{"formula": "Zr2Sb", "sg": "I4/mmm", "xc": "DFT (r2SCAN)", "incompressibility [GPa]": 113}
{"formula": "Cd₄BeTe₅ (cadmium beryllium telluride)", "sg": "#82", "xc": "r2SCAN+rVV10", "incompressibility [GPa]": 46}
{"formula": "Sc₈Te (scandium telluride)", "sg": "#189", "xc": "r2SCAN+rVV10", "incompressibility [GPa]": 62}
{"formula": "Sm₂O₃ (samarium oxide)", "sg": "#71", "xc": "r2SCAN+rVV10", "incompressibility [GPa]": 123, "measured": "Sm2O3 (C2/m): bulk modulus 153 GPa (powder, pressure-volume equation of state)"}
{"formula": "Li₄AlSbO₆", "sg": "#5", "xc": "DFT (r2SCAN)", "incompressibility [GPa]": 114}
{"formula": "intermetallic Au₂CdSn", "sg": "#6", "xc": "DFT (r2SCAN)", "incompressibility [GPa]": 76}
{"formula": "CuBeGaSe₃ (copper beryllium gallium selenide)", "sg": "#20", "xc": "DFT (r2SCAN)", "incompressibility [GPa]": 73}
{"formula": "Ag₂SiTe₂Se", "sg": "#36", "xc": "r2SCAN+rVV10", "incompressibility [GPa]": 49}
{"formula": "YAgTe₂ (yttrium silver telluride)", "sg": "#156", "xc": "r2SCAN+rVV10", "incompressibility [GPa]": 49}
{"formula": "ThCr₂Ge₂C", "sg": "#123", "xc": "DFT (r2SCAN)", "incompressibility [GPa]": 135}
{"formula": "Bi₂MgO₆ (bismuth magnesium oxide)", "sg": "#136", "xc": "r2SCAN+rVV10", "incompressibility [GPa]": 147}
{"formula": "intermetallic Ag₇Ga₅", "sg": "#12", "xc": "DFT (PBEsol)", "incompressibility [GPa]": 97}
{"formula": "Ag₂HgSe₂ (silver mercury selenide)", "sg": "#14", "xc": "r2SCAN+rVV10", "incompressibility [GPa]": 61}
{"formula": "PrNi₂GeP", "sg": "#129", "xc": "DFT (r2SCAN)", "incompressibility [GPa]": 128}
{"formula": "Cu₁₆Mg₇TiO₃₂ (copper magnesium titanium oxide)", "sg": "#5", "xc": "r2SCAN+U", "incompressibility [GPa]": 86}
{"formula": "Al₂Te₅ (aluminum telluride)", "sg": "#87", "xc": "r2SCAN+rVV10", "incompressibility [GPa]": 23}
{"formula": "Pd₅Te₆ (palladium telluride)", "sg": "#12", "xc": "r2SCAN+rVV10", "incompressibility [GPa]": 65}
{"formula": "intermetallic Sc₅Pd₂Bi", "sg": "#140", "xc": "DFT (r2SCAN)", "incompressibility [GPa]": 81}
{"formula": "Nd₃Cu₄Ge₄ (neodymium copper germanide)", "sg": "#71", "xc": "DFT (PBEsol)", "incompressibility [GPa]": 103}
{"formula": "pyrochlore Y₂Zr₂O₇", "xc": "DFT (r2SCAN)", "incompressibility [GPa]": 177}
{"formula": "Na24Er7GaBr48", "sg": "P-1", "xc": "r2SCAN+rVV10", "incompressibility [GPa]": 22}
{"formula": "Ca₂GaSbO₆", "sg": "#14", "xc": "DFT (r2SCAN)", "incompressibility [GPa]": 174}
{"formula": "SrCoOS", "sg": "#186", "xc": "r2SCAN+rVV10", "incompressibility [GPa]": 74}
{"formula": "Mg2In", "sg": "P-62m", "xc": "DFT (r2SCAN)", "incompressibility [GPa]": 46}
{"formula": "Ta₃SiN₄", "sg": "#221", "xc": "DFT (r2SCAN)", "incompressibility [GPa]": 295}
{"formula": "2H-CuFeO₂", "sg": "#194", "xc": "r2SCAN+U", "incompressibility [GPa]": 159, "measured": "CuFeO2 (R-3m): bulk modulus 148 GPa (powder, high-pressure X-ray diffraction)"}
{"formula": "Sr2CuAl7", "sg": "P-4m2", "xc": "r2SCAN+rVV10", "incompressibility [GPa]": 63}
{"formula": "intermetallic Sc₈OsIn₂₃", "sg": "#123", "xc": "DFT (r2SCAN)", "incompressibility [GPa]": 71}
{"formula": "Cs₂GeSe₃", "sg": "#12", "xc": "r2SCAN+rVV10", "incompressibility [GPa]": 15}
{"formula": "BaCu2SnSe4", "sg": "Ama2", "xc": "DFT (r2SCAN)", "incompressibility [GPa]": 41}
{"formula": "Sc₅SbSe₅", "sg": "#12", "xc": "r2SCAN+rVV10", "incompressibility [GPa]": 71}
{"formula": "Li₇W₅O₁₆ (lithium tungsten oxide)", "sg": "#1", "xc": "r2SCAN+U+rVV10", "incompressibility [GPa]": 99}